DFT results

Compound; Space group; System; Theory; Remark; Result; measured
C₂HfSi; P6₃mc; -; PBE; without LO-TO splitting; highest zone-center phonon frequency 828 cm-1; -
C₄TaTi₃; Pm3̄m; -; r2SCAN; -; "Poisson's ratio (Hill average) 0.210; longitudinal speed of sound in a polycrystal 8.699 km/s; transverse speed of sound in a polycrystal 5.270 km/s; elastic Debye temperature 793.5 K"; -
CuAu-I ordered As₂GaIn; -; -; revPBE+D3(BJ); -; volume 25 Å³/atom; -
CdNi2O4; Fd-3m; -; PET-OMat-S (machine-learned potential); -; volume 12 Å³/atom; -
AlSe; -; sheet, +1.5% uniaxial strain along a shortest lattice vector; HSE06@PBE; -; ionization energy 5.5 eV; -
Hf₂O₆Zr; I4/mmm; -; PBEsol; -; volume 11 Å³/atom; -
Ba₂HfO₆Zr; P4/mmm; -2.4% biaxial (110) strain at constant perpendicular cell length; PBEsol; without LO-TO splitting; highest zone-center phonon frequency 825 cm-1; -
AlN₄Sc₂Y; Pmm2; -; LDA; -; calculated band gap 0.3 eV; -
C₃HfV₄; P6₃/mmc; -; r2SCAN; -; "lattice constant a 2.942 Å; lattice constant c 23.86 Å; density 7.768 g/cm³; mean distance to the nearest neighbour 2.152 Å; shortest distance from C to its first shell of neighbours 2.001 Å; longest distance from C to its first shell of neighbours 2.095 Å"; -
VO₂ (vanadium dioxide); P4₂/mnm; same cell size and shape as NbO₂; revTPSS; -; "density of states within about 0.2 eV of the Fermi level 0.523 states/eV per atom; spin polarisation near the Fermi level 99.98 %; largest spin moment on one atom 1.141 μB"; -
TeI₂ (tellurium diiodide); P4₂/mnm; -; LDA; -; mean electron effective mass 0.35 m_e; -
Bi₂GeTe₄; -; ultrathin sheet; LDA; -; ionization energy 5.3 eV; -
C₄NbTa₃; C2/m; +1% equibiaxial strain in (001); r2SCAN; -; "density of states within about 0.2 eV of the Fermi level 0.331 states/eV per atom; energy relative to the unstrained cell 4.719 meV/atom; mean in-plane stress, positive in tension 6.784 GPa"; -
SiO₂ (silica); Cc; -; rev-vdW-DF2; -; volume 14 Å³/atom; volume = 14.74 Å³/atom (diffraction)
MgZnTe2; P3m1; +0.8% biaxial strain in the (0001) plane; GLLB-SC; -; calculated smallest direct gap 2.156 eV; -
HfNbSe₄; -; ultrathin sheet; r2SCAN; doubtful: it includes the strain energy of another functional's geometry; formation energy -1.2 eV/atom; -
MnCoSn2O6; R3; +3% biaxial strain in the (0001) plane; PBEsol; not the ground state; net magnetic moment 0.8 μB/atom; -
InGaAl8P10; Cm; on the lattice of InGaAl8As10; PBE; -; hole mass (harmonic mean over directions) 0.300 m_e; -
Al₂BiLuO₆; Fm3̄m; -; PBEsol; doubtful; hole mass (harmonic mean over directions) 0.934 m_e; -
Ge₃HfO₉Sn₂; P4mm; -; HSE06; -; calculated smallest direct gap 3.545 eV; -
GaLiS₄V; Imma; +3% equibiaxial strain in (100); PBEsol; -; "lattice constant a 6.485 Å; lattice constant b 7.414 Å; lattice constant c 10.73 Å; density 3.295 g/cm³; mean distance to the nearest neighbour 2.388 Å; shortest distance from S to its first shell of neighbours 2.368 Å"; -
Al₂AsSb; Cm; -; PBE; -; calculated band gap 0.0 eV; -
W2MoS3Se3; -; sheet, +3% biaxial strain in its plane; PBE0@PBE; -; calculated smallest direct gap 2.492 eV; -
3C-silicon carbide; -; -0.5% equibiaxial strain in (001); GW (G₀W₀@PBE); -; calculated smallest direct gap 5.593 eV; unstrained SiC (cubic, F-43m): smallest direct gap = 6.0 eV (300 K)